Simulation summary

MACE-MPA-0 (machine-learned potential) run on PbRhMnTi (space group No. 216) (remark: without LO-TO splitting) finished: highest optical phonon frequency at Γ = 197 1/cm
r²SCAN run on Ti2ZrScP2 (space group No. 107) finished: phonon-induced electrical resistivity parallel to the basal plane at room temperature = 25.02 μΩ cm, c-axis ρe-ph at room temperature = 62.74 μΩ cm, electron-phonon coupling strength λ = 0.352, electron MFP at room temperature = 4.929 nm
HSE06 run on Ba3Na3AsSb2 (space group No. 189) finished: lattice parameter a = 8.413 Å, unit-cell edge length c = 4.978 Å, D_calc = 4.350 g/cc, average nearest-neighbor distance ⟨dNN⟩ = 3.271 Å
r²SCAN run on PdSr3Ba2 (space group No. 71), under biaxial strain of -2.4% in the (001) plane finished: volume = 49.5 Å3/atom
HSE06+D3 run on SbSeBr (space group No. 11) finished: average nearest-neighbor distance at the 6-coordinate Sb site = 2.911 Å
r²SCAN run on HfBC (space group No. 194) finished: formation energy per atom = -0.33 eV/atom
HSE06+BSE run on HfCdO3 (space group No. 148), constrained to the CaHfO3 lattice finished: index of refraction n at a wavelength of 589 nm accounting for electron-hole attraction = 2.201
r²SCAN run on MoTa3 (space group No. 129) finished: N(E) within ~0.2 eV of EF = 1.099 states/eV per atom
HSE06 run on CoAl7 (space group Fm-3m) (remark: doubtful: a missing or small moment may come from starting with too little spin, or none) finished: formation energy per atom = 0.02 eV/atom
r²SCAN run on ScPtPd2 (space group P4/mmm), at 10 GPa (remark: without LO-TO splitting) finished: highest optical phonon frequency at Γ = 240 1/cm
r²SCAN run on Cu2NiPbO4 (space group P2/m) (remark: not the ground state) finished: average nearest-neighbor distance at the 6-coordinate Pb site = 2.205 Å
r²SCAN run on Bi2Mg2Ca (space group No. 164) finished: volume = 30.1 Å3/atom [measured: volume = 29.57 Å³/atom (173 K, diffraction)]
r²SCAN run on Ge2Sn4Se5Te (space group No. 156) finished: formation energy per atom = -0.30 eV/atom
GGA-PBEsol run on Ga3SbNAs3 (space group No. 38), constrained to the Ga3AlNAs3 lattice finished: lowest zone-center optical phonon frequency (negative if imaginary) = 24.66 1/cm
r²SCAN run on In2YCsI2Br4 (space group No. 1) finished: isotropic shear modulus μ (Hill approximation) = 3.63 GPa, Hill Young's modulus EH = 9.40 GPa, frequency of the highest optical mode at Γ in the computed cell = 194.2 1/cm, Hill-averaged Poisson ratio = 0.295, polycrystalline P-wave velocity = 1.734 km s⁻¹, speed of sound (shear waves, polycrystal) = 0.936 km s⁻¹
BLYP run on Zn3MgO4 (space group No. 115) finished: calculated smallest valence-to-conduction band gap at the same k-point = 1.278 eV [measured: Zn3MgO4 (alloy, P63mc): band gap = 3.83 eV (film, optical absorption)]
LDA run on In2Al2NP3 (space group P3m1) finished: volume = 20.1 Å3/atom
GGA-PBEsol run on Pb4SeS2Te (space group No. 65) finished: isotropic shear modulus μ (Hill approximation) = 29.50 GPa, Hill Young's modulus EH = 74.77 GPa, frequency of the highest optical mode at Γ in the computed cell = 191.7 1/cm, Hill-averaged Poisson ratio = 0.267, polycrystalline P-wave velocity = 3.397 km s⁻¹, speed of sound (shear waves, polycrystal) = 1.915 km s⁻¹
r²SCAN run on Li2KAsBr6 (space group No. 148) finished: formation energy per atom = -1.38 eV/atom
HSE06 run on BiTaTi2 (space group No. 123) finished: N(E) within ~0.2 eV of EF = 0.598 states/eV per atom, average Fermi velocity = 4.102 10⁵ m/s, isotropic shear modulus μ (Hill approximation) = 75.71 GPa, Hill Young's modulus EH = 192.3 GPa, C11 = 227.8 GPa, C12 = 104.7 GPa
r²SCAN run on Au4Pd6LaBa (space group No. 71) (remark: without LO-TO splitting) finished: highest optical phonon frequency at Γ = 214 1/cm
MEAM (force field) run on Cr2Co (space group Fd-3m), -1.5% biaxial strain in the (111) plane finished: lowest zone-center optical phonon frequency (negative if imaginary) = 393.8 1/cm
r²SCAN+D3(BJ) run on Ga3PSb2 (space group No. 156), at 2 GPa finished: N(E) within ~0.2 eV of EF = 0.028 states/eV per atom
LDA run on TlPF6 (space group No. 166), under biaxial strain of -0.8% in the (0001) plane finished: energy relative to the unstrained structure = 0.514 meV atom⁻¹, mean in-plane stress (negative in compression) = -0.615 GPa